Calculated properties

With r2SCAN0, we obtain for cesium hafnium chloride (Cs$_2$HfCl$_6$) (space group Fm-3m, no. 225) a calculated min. direct gap of 6.68 eV, a mass per unit volume of 3.79 g/cm³ and an energy relative to competing phases of -71 meV atom⁻¹. In experiments on Cs2HfCl6 (Fm-3m), the optical gap is 5.6 eV (powder, photoluminescence excitation maximum of the intrinsic 375 nm emission) and the density is 3.9 g/cm³ (single crystal).

Calculations on cesium molybdate (Cs$_2$MoO$_4$) (space group Fd-3m, no. 227) with hybrid DFT (HSE06) yield a calculated min. direct gap of 5.30 eV.

Calculations on diamond cubic silicon with LAK yield a calculated min. direct gap of 2.97 eV. As measured, it has a smallest direct gap of 3.4 eV (diamond, approximate).

Calculations on LiNiO2 (space group Cc) with DFT (r2SCAN) yield a calculated min. direct gap of 0.42 eV. When LiNiO2 (R-3m) is measured, the band gap is 0.4 eV (powder).

Calculations on Tl3SbBr6 (space group P21/c) with DFT (PBE) yield a calculated min. direct gap of 2.04 eV.

With hybrid DFT (HSE06), we obtain for BaPS$_3$ (space group P2$_1$/c, no. 14) a calculated min. direct gap of 4.27 eV. When it is measured, the band gap is 4.3 eV (powder, 295 K, UV-vis diffuse reflectance).

With hybrid DFT (HSE06), we obtain for Rb$_2$PtSe$_2$ (space group Immm, no. 71) a calculated min. direct gap of 2.68 eV.

Calculations on KSbS2 (space group C2/c) with hybrid DFT (HSE06) yield a calculated min. direct gap of 2.33 eV. Experimentally, it has a band gap of 1.67 eV (polycrystal, 300 K, database entry flagged as not calculated).

With DFT (r2SCAN), we obtain for BaCuFeS$_3$ (space group C222$_1$, no. 20) a calculated min. direct gap of 1.26 eV.

Calculations on HfZr$_2$O$_5$Te (space group P-3m1, no. 164) with hybrid DFT (HSE06) yield a calculated min. direct gap of 0.72 eV.

With hybrid DFT (HSE06), we obtain for CaBi$_2$Te$_4$ (space group R-3m, no. 166) a calculated min. direct gap of 1.24 eV.

With hybrid DFT (HSE06), we obtain for GeSiC2 (space group I-42d) a calculated min. direct gap of 2.35 eV.